First-principles data

| crystal | space group | case | method | result | measured |
|---|---|---|---|---|---|
| gadolinium magnesium gallium oxide (GdMgGaO4) | Pnma | - | r²SCAN | formation enthalpy -2.88 eV per atom | - |
| gallium aluminum nitride (GaAl2N3) | Cm | - | Boltzmann equation in r2SCAN | relative coherence contribution to the lattice thermal conductivity at 300 K (BTE, r2SCAN) 0.00 %; κL anisotropy (max/min) at 300 K from the r²SCAN phonon BTE 1.47; worst-direction phonon thermal conductivity kph at 300 K (Boltzmann transport, r2SCAN) 105.80 W m⁻¹ K⁻¹; r2SCAN BTE mode-averaged phonon linewidth normalized by frequency at 300 K 0.30 %; average lattice thermal conductivity at 300 K (r2SCAN) 129.2 W m⁻¹ K⁻¹ | - |
| alpha-Zn2V2O7 | C2/c | - | r²SCAN | density ρ 3.95 g/cm3; energy relative to competing phases -20 meV atom⁻¹; cohesive energy 5.17 eV per atom | - |
| AgCuZnSnTe4 | I-4 | - | r2SCAN+rVV10 | phonon mean free path at 50% cumulative lattice thermal conductivity at 300 K (BTE, r2SCAN) 103.8 nm; 4-phonon to total scattering rate ratio for heat-carrying modes (phonon BTE, r2SCAN, 300 K) 21.0 % | - |
| BaSb3 | C2/m | - | optB86b-vdW | formation enthalpy -0.59 eV per atom | - |
| thulium gold antimonide (Tm3Au3Sb4) | I-43d | temperature: 300 | Boltzmann equation in PET-OMat, on a structure that the potential relaxed and DFT didn't | MLIP-BTE fraction of phonon thermal conductivity arising from intermode tunneling at 300 K 12.94 %; 4ph share of the total scattering rate of heat-carrying phonons at 300 K (phonon BTE with an ML potential) 8.5 %; phonon mean free path at which the normalized cumulative κL reaches 0.5 (BTE with an MLFF, T = 300 K) 28.6 nm; κph(300 K) along a from Boltzmann transport with a machine-learned force field 0.94 W m⁻¹ K⁻¹; κL along b at 300 K (BTE, MLIP) 0.94 W m⁻¹ K⁻¹; c-axis phonon thermal conductivity κph at T = 300 K (Boltzmann transport equation, MLFF) 0.94 W m⁻¹ K⁻¹ | - |
| NaNiIO6 | P312 | element: O, hole: whole | r2SCAN, with a whole hole | energy of the first inflection in the oxygen K-edge XANES in the full core-hole (FCH) approximation 529.4 eV; position of the lowest-energy peak in the oxygen K-edge X-ray absorption spectrum calculated with a full 1s core hole 529.8 eV; X-ray absorption cross section at the first maximum of the oxygen K edge in the full-core-hole approximation 0.893 Mb; O K-edge XANES main peak position with a full core hole 530.9 eV | - |
| (013) C8N2F4 surface | P212121 | - | r2SCAN+rVV10 | E_surf 0.14 J/m² | - |
| gallium(III) arsenide (GaAs) | - | - | r²SCAN | volume per atom 22.8 Å³/atom | volume = 22.59 Å³/atom (diffraction) |
| Zn2Ge3O8 | P4332 | (100) surface | r²SCAN | E_surf 1.16 J/m² | - |
| Ba4OF6 | P42/nmc | - | r²SCAN | electronic dielectric permittivity εel (r2SCAN meta-GGA) 2.42 | - |
| hexagonal YGaO3 | P63cm | gap: HSE06, wavelength: 589, thickness: 500 | r²SCAN | calculated Kane energy EP of the lowest direct interband transition 0.00 eV | - |